* rhombohedral As$_{2}$SnZn [R3m, No. 160], neutral Zn-on-As antisite (next to 1 Sn and 3 Zn), 28-atom supercell: DFT-r2SCAN DOS within ~0.4 eV of E$_{F}$ 0.214 states/eV per atom
* CuAu-I ordered As$_{2}$GaIn [P$\bar{4}$m2, No. 115], neutral Ga interstitial, 32-atom supercell: DFT-PBEsol computed occupied-unoccupied gap 0.000 eV
* monoclinic S$_{3}$SeSnTi [Pm, No. 6], two-dimensional (2D) nanosheet, number of layers: 2: r2SCAN+rVV10 DOS within ~0.2 eV of E$_{F}$ 0.105 states/eV per atom
* orthorhombic Ga$_{6}$InSb$_{7}$ [Imm2, No. 44]: MACE-MPA-0 (machine-learned potential) compression modulus 48 GPa
* CuO [P42/mmc], (101) surface, 5.0 Å film: BLYP workfunction 5.39 eV [experiment: CuO (tenorite, C2/c): work function = 5.3 eV]
* trigonal CoNiPt [P3m1, No. 156], (11$\bar{2}$0) facet, film 3.9 angstroms in thickness: CHGNet 0.3.0 (machine-learned potential) γ$_{surf}$ 1.62 J/m²
* cubic F$_{6}$SiTl$_{2}$ [Fm$\bar{3}$m, No. 225], Hg incorporated on the Tl sublattice, 1 of 8 replaced: DFT-PBE net magnetic moment of the simulation cell (spin only) 1 μB, maximum local spin moment 0.851 μB
* orthorhombic BiCl$_{2}$CuS [Cmcm, No. 63]: DFT (LDA) computed largest energy gap near the Fermi level 0.632 eV, computed occupied-unoccupied gap 0.632 eV [experiment: band gap = 1.44 eV (polycrystal, optical transmission)]
* rhombohedral O$_{8}$S$_{2}$V [R3, No. 146]: DFT-r2SCAN computed largest energy gap near the Fermi level 1.209 eV, computed occupied-unoccupied gap 0.000 eV
* wurtzite AlP, (11$\bar{2}$0) facet, film 7.7 angstroms in thickness: DFT-HSE06 IP 6.36 eV
* monoclinic GeSi [C2/m, No. 12], neutral Cu interstitial, -1% biaxial strain in the (11$\bar{2}$0) plane (cubic {110}), 36-atom supercell, Si-rich conditions: PET-OMAD-S (machine-learned potential) defect formation energy 1.54 eV
* CrTaO4 [I41md], (110) surface, 7.0 Å film: DFT-HSE06 net spin moment 0.50 μ_B/atom
* monoclinic O$_{8}$ScTa$_{2}$Y [P2, No. 3], neutral O vacancy defect (next to 1 Sc, 1 Ta and 1 Y), 24-atom host supercell, chemical potentials taken from the elemental phases: DFT-r2SCAN defect formation energy 7.17 eV
* Pb$_{3}$S$_{2}$Se$_{2}$Sn, two-dimensional (2D) nanosheet: DFT-r2SCAN (remark: doubtful) EA 2.64 eV
* cubic Ag$_{3}$Rh [Pm$\bar{3}$m, No. 221]: PET-OMat-S (machine-learned potential) formation energy 0.21 eV per atom
* monoclinic GaIn$_{4}$P$_{2}$Sb$_{3}$ [Cm, No. 8]: DFT-PBE computed occupied-unoccupied gap 0.000 eV